DFT results

When NaH (Fm-3m) is measured, the highest zone-centre phonon is 500.3 cm⁻¹ (powder, zone-centre TO phonon). Within DFT (PBEsol), rocksalt sodium hydride (remark: without LO-TO splitting) is found to have a top optical phonon of 522 cm-1.
Within SevenNet-0 (machine-learned potential), In2YAl3N6 in Cm (remark: without LO-TO splitting) is found to have a top optical phonon of 714 cm-1.
Fe3Al in Fm-3m was studied in PET-OMat-S (machine-learned potential) (remark: without LO-TO splitting), where its top optical phonon equals 353 cm-1.
HfGeZr2S8 in No. 111 was studied in SevenNet-l3i5 (machine-learned potential) (remark: without LO-TO splitting), where its top optical phonon equals 340 cm-1.
Experiment gives Ni3S2 (R32) a highest zone-centre phonon of 351 cm⁻¹ (Raman). Within MACE-MPA-0 (machine-learned potential), Ni3S2 (nickel subsulphide) in No. 155 (remark: without LO-TO splitting) is found to have a top optical phonon of 275 cm-1.
HfPt3S8 in No. 12 was studied in PBE+D3(BJ) (remark: without LO-TO splitting), where its top optical phonon equals 341 cm-1.
Within MACE-MPA-0 (machine-learned potential), V3PdCd8 in P4/mmm (remark: not the ground state; without LO-TO splitting) is found to have a top optical phonon of 171 cm-1.
Experimentally, unstrained GaSb (zinc blende, F-43m) has a highest zone-centre phonon of 225.6 cm⁻¹ (Raman scattering). zincblende gallium(III) antimonide in No. 216 (+1.6% axial strain along [001] at fixed cross-section) was studied in DFT (PBEsol) (remark: without LO-TO splitting), where its top optical phonon equals 218 cm-1.
Within DFT (PBEsol), Al2NP in R3m (+1.2% biaxial strain in the (0001) plane) (remark: without LO-TO splitting) is found to have a top optical phonon of 640 cm-1.
Within PBE+D3(BJ), ZnPb3O4 in P4mm (remark: without LO-TO splitting) is found to have a top optical phonon of 477 cm-1.
Within DFT (r2SCAN), PtZrP2 in No. 129 (remark: without LO-TO splitting) is found to have a top optical phonon of 339 cm-1.
Within DFT (PBE), CaCuSe2 in No. 123 (remark: without LO-TO splitting) is found to have a top optical phonon of 229 cm-1.